DFT results

We ran GFN1-xTB (tight binding) on rhombohedral GeSi8C [R3m, No. 160] and found that its cell volume per atom is 20.0 A^3/atom.
When rhombohedral Hg4SnS4Te [R3m, No. 160] is calculated with AM05, the cell volume per atom is 22.3 A^3/atom.
When W2Mo [Fmmm] is calculated with GGA-PBEsol, the calculated band gap is 0.00 eV.
When orthorhombic Ca2MnO3 [Immm, No. 71] is calculated with BEEF-vdW, the maximum atom-resolved spin moment is 4.451 Bohr magnetons.
When rhombohedral HfSnPtSe6 [R3, No. 146] (under 4.5 GPa) is calculated with r²SCAN+D3(BJ) (remark: without LO-TO splitting), the highest Γ-point phonon frequency is 238 cm^-1.
We ran GGA-PBEsol on Mg2SiO4 [Fddd] and found that its cell volume per atom is 10.4 A^3/atom. As measured, Mg2SiO4 (Pnma) has a volume of 10.34 Å³/atom (296 K, diffraction).
When Hf2TaSi6 [C222] is calculated with HISS, the calculated band gap is 0.00 eV.
We ran GGA-PBEsol on tetragonal Sr2Mn2OTe2F2 [I4/mmm, No. 139] (under uniaxial strain of -0.5% in the [110] direction) (remark: without LO-TO splitting) and found that its highest Γ-point phonon frequency is 339 cm^-1.
We ran GGA-PBEsol on CuAgZnSiSTe3 [P1] (-1.6% biaxial strain in the (001) plane) (remark: without LO-TO splitting) and found that its highest Γ-point phonon frequency is 426 cm^-1.
We ran r²SCAN on scheelite-type CaZnF4 and found that its calculated band gap is 6.05 eV.
We ran GGA-PBEsol on Heusler HfPd2Sn [Fm-3m] (+1.6% biaxial strain in the (001) plane) and found that its cell volume per atom is 17.3 A^3/atom.
When rhombohedral Ti2AlC [R-3m, No. 166] is calculated with AM05, the cell volume per atom is 13.7 A^3/atom.